Simulation summary

Within DFT-PBE, PbZrO$_2$Se (P4/mmm) (remark: without LO-TO splitting) is found to have a highest zone-center phonon frequency of 368 cm⁻¹. Within DFT (LDA), ScTaO$_4$ (scandium tantalum oxide) (P$\bar{4}$m2) (remark: without LO-TO splitting) is found to have a highest zone-center phonon frequency of 697 cm⁻¹. Mn$_2$ZrSnO$_6$ (manganese zirconium tin oxide) (R3) was studied in rigid-ion Morse (force field) (remark: without LO-TO splitting), where its highest zone-center phonon frequency equals 837 cm⁻¹. beta1-Ni$_3$Si (under biaxial strain of +2% in the (001) plane, other dimensions fixed) was studied in AM05 (remark: without LO-TO splitting), where its highest zone-center phonon frequency equals 340 cm⁻¹. SrSnO$_2$S (P4/mmm) was studied in SevenNet-0 (machine-learned potential) (remark: without LO-TO splitting), where its highest zone-center phonon frequency equals 551 cm⁻¹. Within PBE+D3(BJ), Sb$_2$S$_3$ (R$\bar{3}$m) (under biaxial strain of +1.5% in the (0001) plane, other dimensions fixed) (remark: without LO-TO splitting) is found to have a highest zone-center phonon frequency of 277 cm⁻¹. Within PET-OMat-S (machine-learned potential), MgAg2Cd (Fm-3m) (remark: without LO-TO splitting) is found to have a highest zone-center phonon frequency of 194 cm⁻¹. CdHgTe$_2$ (cadmium mercury telluride) (P$\bar{4}$m2) (+2% strain along [100], no Poisson relaxation) was studied in Stillinger-Weber (force field) (remark: without LO-TO splitting), where its highest zone-center phonon frequency equals 190 cm⁻¹. Within PET-OMAD-S (machine-learned potential), intermetallic Sc$_2$PtLi (Fm$\bar{3}$m) (in the unit cell of Sc$_2$PtGa) (remark: without LO-TO splitting) is found to have a highest zone-center phonon frequency of 381 cm⁻¹. Within MACE-MPA-0 (machine-learned potential), intermetallic Mn$_2$GaAlSn$_2$ (P4mm) (remark: without LO-TO splitting) is found to have a highest zone-center phonon frequency of 241 cm⁻¹. Within PET-OMAD-S (machine-learned potential), Hf$_3$VC$_2$N$_2$ (R3m) (remark: without LO-TO splitting) is found to have a highest zone-center phonon frequency of 663 cm⁻¹. Within DFT-r2SCAN, Al$_2$NP (R3m) (+1.6% strain applied along the [1$\bar{1}$00] axis) (remark: without LO-TO splitting) is found to have a highest zone-center phonon frequency of 657 cm⁻¹. Within PET-OMat-S (machine-learned potential), intermetallic MnFePdNi (Pmmm) (remark: without LO-TO splitting) is found to have a highest zone-center phonon frequency of 263 cm⁻¹. As measured, Si (P63/mmc) has a highest zone-centre phonon of 516 cm⁻¹ (4-layer polytype, powder, Raman at room temperature). Within Tersoff (force field), 2H-Si (remark: without LO-TO splitting) is found to have a highest zone-center phonon frequency of 536 cm⁻¹. Within DFT (LDA), CoF$_2$ (cobalt fluoride) (P4$_2$/mnm) (ε$_{biax}$ = +0.8% in the (001) plane) (remark: without LO-TO splitting) is found to have a highest zone-center phonon frequency of 480 cm⁻¹. Within DFT (LDA), intermetallic WCo$_2$ (P$\bar{3}$m1) (remark: without LO-TO splitting) is found to have a highest zone-center phonon frequency of 248 cm⁻¹.